Simulation summary

Si3N [No. 65] (pressure: 1.5 GPa) was studied in rev-vdW-DF2, where its cell volume per atom equals 26.7 Å³/atom.
Within r2SCAN, Ag4SeO5 [No. 87] is found to have a cell volume per atom of 12.6 Å³/atom.
Within SevenNet-l3i5 (machine-learned potential), the lanthanum manganese iron oxide La2MnFeO6 [No. 148] is found to have a cell volume per atom of 12.5 Å³/atom.
intermetallic BaSrGa2 [No. 2] (ordering with P-1 symmetry, 67% of pairs unlike) was studied in r2SCAN (remark: doubtful: the cells may differ in a second way, such as a distortion that only some of them made, so their differences needn't come from the stated change), where its cell volume per atom equals 36.9 Å³/atom.
intermetallic In5AgCu [No. 107] was studied in HSE06, where its cell volume per atom equals 22.3 Å³/atom.
Within r2SCAN, K2SiAsP [No. 46] (uniaxial [001] strain of -2.4%) is found to have a cell volume per atom of 28.0 Å³/atom.
When unstrained YCo2 (Fd-3m) is measured, the volume is 15.65 Å³/atom (diffraction). Within MACE-MPA-0 (machine-learned potential), C15 YCo2 ((111) biaxial strain, ε = -0.8%) is found to have a cell volume per atom of 15.3 Å³/atom.
CSi5 [No. 156] was studied in PET-OMat-S (machine-learned potential), where its cell volume per atom equals 16.8 Å³/atom.
MgZn3S3Te [No. 160] was studied in r2SCAN, where its cell volume per atom equals 22.5 Å³/atom.
Within SCAN, Ca3AsClBr2 [No. 123] is found to have a cell volume per atom of 28.6 Å³/atom.
TiNi2B4 [Immm] was studied in PBEsol, where its cell volume per atom equals 8.1 Å³/atom.
the magnesium cadmium zinc sulfide MgCd4Zn3S8 [No. 156] was studied in r2SCAN, where its cell volume per atom equals 22.8 Å³/atom.
TiSHCl [No. 160] was studied in HSE06+D3(BJ), where its cell volume per atom equals 13.7 Å³/atom.
In3Ga5Se5S3 [No. 156] was studied in PET-MAD-S 1.6+D3(BJ) (machine-learned potential), where its cell volume per atom equals 25.0 Å³/atom.
the titanium vanadium carbide Ti2V2C3 [No. 166] was studied in PET-OMat-S (machine-learned potential), where its cell volume per atom equals 10.7 Å³/atom.
the manganese cobalt germanide MnCo2Ge [No. 225] ((111) biaxial strain, ε = -1%) was studied in r2SCAN, where its cell volume per atom equals 11.3 Å³/atom.
Within r2SCAN, Ga4Al3P4As3 [No. 44] is found to have a cell volume per atom of 21.4 Å³/atom.
As measured, unstrained CuCN2 (Cmcm) has a volume of 10.86 Å³/atom (diffraction). Within TM, CuCN2 [No. 166] (uniaxial [0001] strain of -4.5%) is found to have a cell volume per atom of 10.0 Å³/atom.
the strontium calcium sulfide Sr3CaS4 [No. 123] was studied in PBEsol, where its cell volume per atom equals 25.7 Å³/atom.
Within HSE06, ZnSc2GeN4 [No. 121] is found to have a cell volume per atom of 13.0 Å³/atom.
Measurements on BaZn2As2 (Pnma) find a volume of 23.19 Å³/atom (diffraction). BaZn2As2 [P-3m1] was studied in LDA, where its cell volume per atom equals 22.9 Å³/atom.
In the lab, unstrained C12H4I4O2S4 (P-1) shows a volume of 17.76 Å³/atom (300 K, diffraction). C12H4I4O2S4 [No. 2] ((100) biaxial strain, ε = +1%) was studied in optPBE-vdW, where its cell volume per atom equals 18.0 Å³/atom.
the barium gallium silver oxide Ba2GaAgO4 [No. 123] was studied in PBEsol, where its cell volume per atom equals 16.1 Å³/atom.
When LiCrS2 (P-3m1) at ambient pressure is measured, the volume is 15.57 Å³/atom (diffraction). Within PBEsol, the lithium chromium sulfide LiCrS2 [No. 12] (pressure: 1.5 GPa) is found to have a cell volume per atom of 14.7 Å³/atom.
In the lab, unstrained Co2B (I4/mcm) shows a volume of 8.85 Å³/atom (diffraction). the cobalt boride Co2B [No. 140] ((001) biaxial strain, ε = -1.2%) was studied in PET-OMat-S (machine-learned potential), where its cell volume per atom equals 8.5 Å³/atom.
Within PBEsol, MgIrRuMnC [No. 47] (remark: not the ground state) is found to have a cell volume per atom of 12.6 Å³/atom.
intermetallic Fe4PtPdNi2 [No. 65] (pressure: 2.5 GPa) was studied in LDA, where its cell volume per atom equals 11.6 Å³/atom.
In experiments on C6H7FO3 (P1) at ambient pressure, the volume is 8.39 Å³/atom (150 K, diffraction). C6H7FO3 [No. 1] (pressure: 4 GPa) was studied in rVV10, where its cell volume per atom equals 7.1 Å³/atom.
Within PBEsol, Pb3SiC [No. 46] is found to have a cell volume per atom of 22.7 Å³/atom.
Within PBEsol, LiCo2SbSe4 [No. 121] is found to have a cell volume per atom of 21.7 Å³/atom.
Within PBEsol, Sr2CaSnO [P4/mmm] is found to have a cell volume per atom of 25.0 Å³/atom.
In the lab, unstrained C2H8ClN5O (P-1) shows a volume of 9.67 Å³/atom (120 K, diffraction). C2H8ClN5O [No. 2] (uniaxial [001] strain of -3%) was studied in rVV10, where its cell volume per atom equals 9.5 Å³/atom.